| Crystal | Space group | Functional | Volume [Å³ per atom] | observed |
|---|---|---|---|---|
| Sr3MnAsF5 | R-3m | r²SCAN+U | 18 | - |
| ErHfZnSi₂ | C2/m, No. 12 | r²SCAN | 18 | - |
| YRhZnSi | Cmcm, No. 63 | r²SCAN | 18 | - |
| Mn2FeSbO6 | R3 | r²SCAN+U | 11 | - |
| Ge2MoO7 | P21/m | r²SCAN+rVV10 | 12 | - |
| Lu₂MgSnO₆ | P2₁/c, No. 14 | PBE0 | 12 | - |
| LiAgZr2N2S2 | Pm | r²SCAN | 17 | - |
| Y₂MgSe₄ | C2/m, No. 12 | r²SCAN+rVV10 | 26 | - |
| Bi2Co2O5 | Pccn | r²SCAN+U+rVV10 | 15 | - |
| VP₂O₇ | P2₁, No. 4 | r²SCAN+U | 13 | volume = 12.38 Å³/atom (diffraction) |
| BaIrO₄ | Pm, No. 6 | r²SCAN | 15 | - |
| CuIrO₃ | P2/m, No. 10 | r²SCAN | 11 | - |
| MgAlAsTe | R3m | r²SCAN+rVV10 | 27 | - |
| gallium orthotantalate | I4₁/a, No. 88 | r²SCAN | 10 | - |
| Ti₃Co₂GeC₃ | P4/mmm, No. 123 | r²SCAN | 11 | - |
| CuHfTaTe₅ | P2₁/c, No. 14 | r²SCAN+rVV10 | 29 | - |
| LaCu5Si | I4/mcm | r²SCAN | 16 | - |
| BaMg2Sn | Cmcm | r²SCAN | 32 | - |
| SrV₃NSe₄ | Pm, No. 6 | r²SCAN | 21 | - |
| strontium fluorosilicate | R3̄m, No. 166 | PBE0 | 12 | - |
| Rh₄₀Be₁₉Si₂₁ | P4/mmm, No. 123 | r²SCAN | 12 | - |
| Ba4Sr2Sn3Tc3O18 | P-1 | HSE | 14 | - |
| SbAsS₃ | P2₁/c, No. 14 | r²SCAN | 27 | - |
| BaZnW₂Te₆ | P2, No. 3 | r²SCAN | 33 | - |
| Ni₂Rh₂O₅ | P3̄, No. 147 | r²SCAN+U | 10 | - |
| Na₂CrTcO₆ | P2₁/c, No. 14 | r²SCAN+U | 11 | - |
| HfMo₂Mn | P1, No. 1 | r²SCAN | 17 | - |
| half-Heusler CaAuBi | - | r²SCAN+rVV10 | 27 | volume = 26.80 Å³/atom (diffraction) |
| NdYSc2O6 | Pmn21 | r²SCAN | 13 | - |
| SrCdAlF₇ | Pnma, No. 62 | r²SCAN | 13 | - |
| Rb₃SiTe₃ | C2/m, No. 12 | r²SCAN | 42 | - |
| W₇Ge₃ | P4/mmm, No. 123 | r²SCAN | 15 | - |